First-principles data

Within DFT (r2SCAN), tetragonal HfPd (P4/nmm) ((110) biaxial strain, ε = +1.5%) is found to have a volume of 18.5 Å3/atom.
ε-Cu3Sn (Pmmn) was studied in DFT (r2SCAN), where its volume equals 14.1 Å3/atom. As measured, it has a volume of 14.05 Å³/atom (diffraction).
monoclinic WNb2Ge2Si4 (C2/m) (+2% strain applied along the [001] axis) was studied in DFT (PBEsol), where its volume equals 14.8 Å3/atom.
monoclinic Hf2ZrO (Cc) ((001) biaxial strain, ε = -0.5%) was studied in DFT (PBEsol), where its volume equals 16.9 Å3/atom.